DFT results

Within HSE06, K6Au2SiO4 (F-43m) is found to have a calculated E<sub>g</sub> of 2.62 eV. Within HSE06, LiSc(CN<sub>2</sub>)<sub>2</sub> (#12) is found to have a calculated E<sub>g</sub> of 3.72 eV. K<sub>2</sub>InBr<sub>3</sub> (#63) was studied in HSE06, where its calculated E<sub>g</sub> equals 2.15 eV. Within HSE06, RbScO<sub>2</sub> (#194) is found to have a calculated E<sub>g</sub> of 5.09 eV. Within r2SCAN+rVV10, TlAgSe (#216) is found to have a calculated E<sub>g</sub> of 0.32 eV. Within HSE06, LiLaSiS4 (Ama2) is found to have a calculated E<sub>g</sub> of 3.55 eV. Experimentally, it has a band gap of 3.71 eV. Within r²SCAN, CdZn4Se5 (I-4m2) is found to have a calculated E<sub>g</sub> of 1.59 eV. In the lab, Cd0.2Zn0.8Se (alloy, zincblende, F-43m) shows a band gap of 2.37 eV (film, 300 K, spectroscopic ellipsometry). ZnGa<sub>2</sub>SiN<sub>4</sub> (#121) was studied in HSE06, where its calculated E<sub>g</sub> equals 3.95 eV.